Simulation summary

Task: estimate the DFT-HSE06 result for dysprosium oxytelluride in #139 (remark: 4f levels left out).
Answer: calculated VBM–CBM gap 1.7 eV

Q: What does DFT-r2SCAN give for Y3InN in Pm-3m?
A: The vF (rms) is 4.61 10⁵ m/s, the plasma energy along the a direction is 3.13 eV, the b-axis plasma frequency is 3.13 eV and the plasma frequency ωp along c is 3.13 eV.

Q: What does vdW-DF3-opt2 give for Pt5Ag7 in P-3m1?
A: The net magnetic moment μ is 0.0 μB per atom.

Q: What does DFT-HSE06 give for Sr5Nb4O15 in P-3m1?
A: The calculated VBM–CBM gap is 4.2 eV.
In experiments on Sr5Nb4O15 (P-3c1), the optical gap is 4.04 eV (at an unstated temperature, from the onset of diffuse reflectance, on a powder).

Q: What does DFT-r2SCAN give for a (01-12)-oriented surface of anti-CdI2-type dititanium oxide?
A: The WF is 3.6 eV.

Task: estimate the HSE06+D3 result for GeSe2 in Fdd2.
Answer: average volume per atom 28 A^3/atom

Q: What does DFT-r2SCAN give for a (130)-oriented surface of Ir2ZrSi (iridium zirconium silicide) in #63?
A: The WF is 4.3 eV.

Q: What does r²SCAN, from the optical spectrum give for Pt6Si5 (platinum silicide) in #11?
A: The Drude plasma frequency is 3.10 eV.

Q: What does DFT-r2SCAN give for Ca4Ga3Si in Pmm2?
A: The calculated VBM–CBM gap is 0.0 eV.

Q: What does DFT-r2SCAN give for Ag2BeSiTe4 in #121?
A: The density ρ is 5.61 g/cc, the decomposition energy (negative if stable) is 61 meV/atom and the atomisation energy per atom is 3.05 eV atom⁻¹.

Q: What does DFT-r2SCAN give for Sc3Sb2Se in Immm?
A: The heat of formation is -1.4 eV atom⁻¹.

Task: estimate the DFT-r2SCAN result for LuPd2Si (lutetium palladium silicide) in #62.
Answer: net transport spin polarization along the majority-spin direction 0.00 %, ħω_p (minimum over directions) 2.20 eV, maximum plasma frequency over all directions 3.31 eV, ρλ 29.3 10⁻¹⁶ Ω m², ρ0λ along the optimal transport axis 19.3 10⁻¹⁶ Ω m² and ρ0λ along the worst transport axis 43.4 10⁻¹⁶ Ω m²